Simulation summary

Ga5Al3Se8 (P3m1), +1.12% shear strain between [1-100] and [0001] / PBE+D3(BJ) / ⟨d_NN⟩: 2.468 angstrom / minimum distance from Al to its nearest neighbors: 2.457 angstrom / longest center-to-vertex distance in the Al coordination polyhedron: 2.496 angstrom
L10-ordered IrMn, (110)-plane biaxial strain: -2.4% / SevenNet-l3i5 (machine-learned potential) / V/N: 12.7 Å³/atom [lab value: unstrained IrMn (P4/mmm): volume 13.53 Å³/atom (diffraction)]
CaCu3Pt4O12 (calcium copper platinum oxide) (Im-3, #204), at the lattice parameters of CaCu3Mn4O12 / GGA-PBE (remark: doubtful) / net magnetic moment μ: 0.15 μB per atom
Ti2Ta2Co5Ni (P4mm) / GGA-PBEsol / near-Fermi-level density of states (DOS, window half-width ≈ 0.2 eV): 1.111 states/eV per atom / degree of spin polarisation around E_F: -6.59 % / largest local magnetic moment (spin contribution): 1.056 μ_B
Cd2HgSeTe2 (P3m1) / r2SCAN+rVV10 (remark: doubtful: it includes the strain energy of another functional's geometry) / ΔE_f: -0.42 eV/atom
HfZrSi2Se8 (Pmm2, #25), P = 7.5 GPa / PET-MAD-S 1.6 (machine-learned potential) / V/N: 21.3 Å³/atom
Mg5SSe4 (R3m, #160) / PET-OMat-S (machine-learned potential) / G_Hill: 15.66 GPa / Hill Young's modulus E_H: 42.20 GPa / elastic constant C11: 71.24 GPa / elastic constant C12: 35.38 GPa / elastic constant C13: 31.01 GPa / elastic constant C33: 77.79 GPa
Tl6SiGeF14 (Cmmm, #65), P = 6 GPa / GGA-PBE / calculated bandgap: 3.40 eV